We ran GFN1-xTB (tight binding) on ordered Ga0.8Al0.2N [R3m] and found that its elastic constant C44 is 47.90 GPa, its Poisson's ratio (Hill average) is 0.267, its Vickers hardness (empirical estimate) is 8.128 GPa, its longitudinal speed of sound in a polycrystal is 5.894 km/s, its transverse speed of sound in a polycrystal is 3.323 km/s and its elastic Debye temperature is 470.4 K.
We ran PBEsol on La2Au3Ag [Pmm2] and found that its density of states within about 0.2 eV of the Fermi level is 0.826 states/eV per atom, its shear modulus (Hill average) is 17.88 GPa, its Young's modulus (Hill average) is 49.87 GPa, its Drude plasma energy (mean over directions) is 4.515 eV, its resistivity times mean free path, ρλ (mean over directions) is 12.84 10⁻¹⁶ Ω m² and its Poisson's ratio (Hill average) is 0.395.
We ran HSE06 on Zn6Se5O [P31m] (remark: doubtful: it includes the strain energy of another functional's geometry) and found that its energy of mixing from ZnO and ZnSe in the P63mc structure is 55.41 meV/atom.
We ran rVV10 on Hf2ZrPbSe8 [P3m1] (remark: without LO-TO splitting) and found that its top optical phonon is 236 cm-1.
We ran PBEsol on LaNiZn [P4/nmm] (remark: without LO-TO splitting) and found that its top optical phonon is 187 cm-1.
When ScHf3Zr2 [P-62m] is calculated with SevenNet-l3i5 (machine-learned potential), the lowest optical phonon at the zone centre (negative if imaginary) is 62.66 cm⁻¹.
We ran MS-B86bl on MnTiF6 [Fm-3m] (+1% uniaxial strain along [111]) and found that its net moment is 0.62 μB/atom.
When SnSi5C6 [P3m1] is calculated with PBEsol, the bulk modulus is 201 GPa.
We ran HSE03 on NbCo2Pt [Fm-3m] and found that its net moment is 0.95 μB/atom.
When TaIrNiZn [I-4m2] is calculated with PBEsol, the calculated band gap is 0.00 eV.
When RuCuGa [P4/nmm] is calculated with r²SCAN, the energy of formation is -0.11 eV/atom.
When ordered Sn0.25Si0.75 [Imm2] (+1.6% uniaxial strain along [001], other dimensions held) is calculated with HSE06, the mean distance to the nearest neighbour is 2.428 Å, the shortest distance from Si to its first shell of neighbours is 2.378 Å and the longest distance from Si to its first shell of neighbours is 2.582 Å.
When VWPd2 [Cmmm] is calculated with r²SCAN, the density is 12.79 g/cm³, the mean distance to the nearest neighbour is 2.681 Å, the lattice constant a is 5.362 Å, the lattice constant b is 8.055 Å, the lattice constant c is 2.690 Å and the mean distance from the Pd site to its 12 nearest neighbours is 2.740 Å.
We ran r2SCAN+D3(BJ)-ATM on BeMg3Te2S2 [Cm] and found that its hole mass (harmonic mean over directions) is 0.617 m_e.
We ran r2SCANh on CaCdZn2S4 [Amm2] and found that its calculated smallest direct gap is 2.801 eV.
When Pd3Zn [Pm-3m] (-0.75% biaxial strain in the (001) plane) is calculated with HSE06 (remark: without LO-TO splitting), the top optical phonon is 218 cm-1.
When Cs3H2F [P-3m1] is calculated with PBEsol, the lowest optical phonon at the zone centre (negative if imaginary) is 35.16 cm⁻¹, the mean electronic relative permittivity is 2.952, the long-wavelength refractive index (mean over directions) is 1.718 and the birefringence (extraordinary less ordinary index) is -0.003.
When Ga2Al2P3N [R3m] is calculated with PET-OMat-S (machine-learned potential), the elastic constant C44 is 42.92 GPa, the Poisson's ratio (Hill average) is 0.272, the Vickers hardness (empirical estimate) is 7.176 GPa, the longitudinal speed of sound in a polycrystal is 6.655 km/s, the transverse speed of sound in a polycrystal is 3.724 km/s and the elastic Debye temperature is 469.2 K.
When La2MgZnN [P4/mmm] is calculated with r²SCAN, the volume is 22.7 Å³/atom.
When WSe3 [Im-3] is calculated with MACE-MPA-0 (machine-learned potential) (remark: without LO-TO splitting), the top optical phonon is 230 cm-1.
When ordered Cd0.8Hg0.2Se [I-4] is calculated with Stillinger-Weber (force field), the lowest optical phonon at the zone centre (negative if imaginary) is 82.18 cm⁻¹.
We ran optB88-vdW on AuSn2Sb [R3m] (remark: doubtful: it includes the strain energy of another functional's geometry) and found that its energy of formation is 0.06 eV/atom.
We ran PET-OMAD-S (machine-learned potential) on SrLaNaSSe2 [Cmcm] and found that its lowest optical phonon at the zone centre (negative if imaginary) is 36.78 cm⁻¹.
When InAg4Sn [C2/m] (on the lattice of AuAg4Sn) is calculated with r²SCAN (remark: without LO-TO splitting), the top optical phonon is 188 cm-1.
When Pb2CdSnTe4 [P4mm] is calculated with optB88-vdW, the volume is 34.3 Å³/atom.
We ran PBEsol on AuPd [P-6m2] and found that its resistivity from phonons at 300 K (in the basal plane) is 4.717 μΩ cm, its resistivity from phonons at 300 K (along c) is 5.968 μΩ cm, its electron-phonon coupling constant λ is 0.162 and its electrons' mean free path at 300 K is 21.36 nm. In the lab, AuPd (alloy, Fm-3m) shows a resistivity of 23.53 μΩ cm (293 K, recommended value from a critical evaluation of measurements).
We ran HSE06 on Cd2Al2O5 [Ima2] and found that its mean electron mass is 0.29 m_e.
When GaAlB2N4 [Amm2] (+0.8% biaxial strain in the (001) plane) is calculated with PBEsol, the calculated smallest direct gap is 3.052 eV.
When anti-ThCr2Si2-type Gd2BiO2 is calculated with PBEsol, the net moment is 2.79 μB/atom.
We ran LDA on ordered Ta0.5Nb0.5Mo2 [P-3m1] and found that its volume is 15.7 Å³/atom.
We ran r²SCAN on Ni3In2Ag [P6/mmm] and found that its density of states within about 0.2 eV of the Fermi level is 0.759 states/eV per atom, its Drude plasma energy (mean over directions) is 5.135 eV, its Drude plasma energy (in the basal plane) is 4.167 eV, its Drude plasma energy (along c) is 6.661 eV, its resistivity times mean free path, ρλ (mean over directions) is 9.681 10⁻¹⁶ Ω m² and its resistivity times mean free path, ρλ (in the basal plane) is 12.09 10⁻¹⁶ Ω m².
When Rb2MgGeTe4 [I-42m] (+0.8% biaxial strain in the (100) plane) is calculated with r²SCAN, the lowest optical phonon at the zone centre (negative if imaginary) is 47.26 cm⁻¹.